Simulation summary

Zr3WC4 [Pm-3m, no. 221] was studied in r2SCAN, where its volume equals 12.2 Å³/atom. Within r2SCAN, barium disilicide [P6/mmm, no. 191] is found to have a volume of 25.2 Å³/atom. In the lab, it shows a volume of 26.87 Å³/atom (diffraction). Ta3SiS6 [P6_3/mcm, no. 193] (non-spin-polarized) was studied in r2SCAN+rVV10, where its volume equals 18.1 Å³/atom. Ra5Nb4O15 [P-3m1] was studied in r2SCAN, where its volume equals 15.1 Å³/atom. Within r2SCAN, LiSrPrTeO6 [Cm, no. 8] is found to have a volume of 12.3 Å³/atom. Fe2Co2NiAl [P-3m1] was studied in r2SCAN, where its volume equals 11.6 Å³/atom. Cu16Zn7FeSn8S32 [I-4, no. 82] was studied in r2SCAN, where its volume equals 19.8 Å³/atom. Cd5Te4S [I-4, no. 82] was studied in r2SCAN+rVV10, where its volume equals 32.4 Å³/atom. Within r2SCAN, hexagonal close-packed thulium is found to have a volume of 30.6 Å³/atom. Measurements on it find a volume of 30.10 Å³/atom (diffraction). BaAg2Ga [R-3m, no. 166] was studied in r2SCAN, where its volume equals 26.6 Å³/atom. Within r2SCAN+U, Ti7RuSi8O28 [P1, no. 1] is found to have a volume of 11.1 Å³/atom. Within r2SCAN+rVV10, ZnAlSbTe [Pmn2_1, no. 31] is found to have a volume of 28.6 Å³/atom. Hf14ZrWO32 [P1, no. 1] was studied in r2SCAN, where its volume equals 11.5 Å³/atom. Within r2SCAN, Y3MnNi8 [R3m, no. 160] is found to have a volume of 14.3 Å³/atom. Within r2SCAN+rVV10, pyrochlore In2Ir2O7 is found to have a volume of 11.3 Å³/atom. Within r2SCAN, NbW4 [C2/m, no. 12] is found to have a volume of 16.2 Å³/atom. Within optB86b-vdW, SnTe [Pnma] is found to have a volume of 31.8 Å³/atom. In experiments on SnTe (Fm-3m), the volume is 31.45 Å³/atom (diffraction). Within r2SCAN, Mg3HgO4 [Pmn2_1, no. 31] is found to have a volume of 13.1 Å³/atom. HoMoO4Cl [C2/m, no. 12] was studied in r2SCAN+rVV10, where its volume equals 16.8 Å³/atom. Ni2In9 [P6/mmm, no. 191] was studied in r2SCAN+rVV10, where its volume equals 24.8 Å³/atom. Within PBEsol, pentatitanium trisilicide [I4/mcm, no. 140] is found to have a volume of 14.8 Å³/atom. Measurements on Ti5Si3 (P63/mcm) find a volume of 15.57 Å³/atom (diffraction). Within r2SCAN+rVV10, FeTh3I3 [P2_1/m, no. 11] is found to have a volume of 33.2 Å³/atom. Within r2SCAN+rVV10, SrGeSe2 [P2_1/c, no. 14] is found to have a volume of 27.4 Å³/atom. MgAg6Al3 [P2_1/m, no. 11] was studied in r2SCAN, where its volume equals 16.7 Å³/atom.